Formula; Symmetry; Case; measured; Method; Remark; Result
Sr2Zn3CdO6; C2, #5; -; -; HSE06; -; mean distance from the Sr site to its 8 nearest neighbours 2.711 Å
Zn7S4TeSe2; Cm, #8; -; -; r2SCAN; -; formation energy -0.87 eV/atom
rutile SnO2; P42/mnm; +0.75% biaxial strain in the (100) plane; unstrained SnO2 (P42/mnm): volume = 11.91 Å³/atom (diffraction); PET-MAD-S 1.6 (machine-learned potential); -; volume 12.2 Å³/atom
Sn2PtS6; C2/m, #12; -; -; rVV10; without LO-TO splitting; highest zone-center phonon frequency 316 cm-1
MnLi5; Cmmm, #65; on the lattice of MnPt5; -; r2SCAN; -; "density of states within about 0.2 eV of the Fermi level 0.479 states/eV per atom; spin polarisation near the Fermi level -24.13 %; largest spin moment on one atom 4.406 μB"
wurtzite AlN; P63mc; -; band gap = 6.2 eV (wurtzite, 298 K); TASK; -; calculated smallest direct gap 5.874 eV
PbZn3SSe3; Pmm2; -; -; HSE06; -; calculated smallest direct gap 2.183 eV
Cs2KInBrCl3; Pm, #6; -; -; PBEsol; -; "mean electronic relative permittivity 3.046; long-wavelength refractive index (mean over directions) 1.745"
FeB-type MnB; Pnma; +2% biaxial strain in the (100) plane, other dimensions held; -; PET-OMat-S (machine-learned potential); without LO-TO splitting; highest zone-center phonon frequency 709 cm-1
Cs2HgGeSe4; I-42m, #121; -; -; PBEsol; -; "hole mass (harmonic mean over directions) 0.611 m_e; shear modulus (Hill average) 8.76 GPa; Young's modulus (Hill average) 23.06 GPa; elastic constant C11 33.98 GPa; elastic constant C12 11.86 GPa"
Cr4In; I4/m, #87; -; -; vdW-DF3-opt1; -; volume 12.9 Å³/atom
CdZn4S3Te2; R3m, #160; -; -; vdW-DF-C09; -; mean electron effective mass 0.11 m_e